Simulation summary

Y2Mn2GaGe3 [I-4m2] / r2SCAN / cell volume per atom: 19 Å³/atom
defect chalcopyrite HgIn2Te4 / r2SCAN+rVV10 / cell volume per atom: 35 Å³/atom [experiment: volume = 33.81 Å³/atom (diffraction)]
AsHBrCl7 [P-1] / r2SCAN+rVV10 / cell volume per atom: 28 Å³/atom
BiSe (bismuth monoselenide) [I-4] / r2SCAN+rVV10 / cell volume per atom: 33 Å³/atom [experiment: BiSe (Fm-3m): volume = 26.87 Å³/atom (diffraction)]
Ca2MnFeO5 [Pmc21] / r2SCAN / cell volume per atom: 12 Å³/atom
TaMnCo2 [P3m1] / r2SCAN / cell volume per atom: 13 Å³/atom
LaOSe [I4/mmm] / PBE / cell volume per atom: 23 Å³/atom
Rb4N5(N3)I2 [Pmm2] / r2SCAN+rVV10 / cell volume per atom: 25 Å³/atom
PF3 [P63mc] / r2SCAN+D4 / cell volume per atom: 17 Å³/atom
Mn2RuPd3Pt6 [P-3m1] / r2SCAN / cell volume per atom: 15 Å³/atom
KSbTe2 [C2/c] / r2SCANh / cell volume per atom: 41 Å³/atom
UPtGa [P-62m] / r2SCAN / cell volume per atom: 20 Å³/atom
Mg2BN2Br [C2/c] / r2SCANh / cell volume per atom: 15 Å³/atom
LaNi4B4 [P42/n] / r2SCAN / cell volume per atom: 11 Å³/atom
SiP2 (silicon diphosphide) [R3] / r2SCAN+rVV10 / cell volume per atom: 16 Å³/atom [experiment: SiP2 (Pa-3): volume = 15.28 Å³/atom (diffraction)]
Ti3Cu2As4 [P-3m1] / r2SCAN / cell volume per atom: 17 Å³/atom
Sm2(OH)3F3 [P-6] / vdW-DF-cx / cell volume per atom: 11 Å³/atom
Mg2Ni3Si Laves phase / PBE / cell volume per atom: 13 Å³/atom
Ta4WSi3 [I4/mcm] / r2SCAN / cell volume per atom: 15 Å³/atom
Th3Pd5 [P-62m] / r2SCAN / cell volume per atom: 22 Å³/atom [experiment: volume = 21.57 Å³/atom (diffraction)]
YFeSi [P4/nmm] / r2SCAN / cell volume per atom: 18 Å³/atom
K3Mo4O13 [I4/mmm] / r2SCAN / cell volume per atom: 13 Å³/atom
Re6Co16Si7 [Fm-3m] / r2SCAN / cell volume per atom: 11 Å³/atom
Ta3Ni5 [P4/mmm] / PBE / cell volume per atom: 14 Å³/atom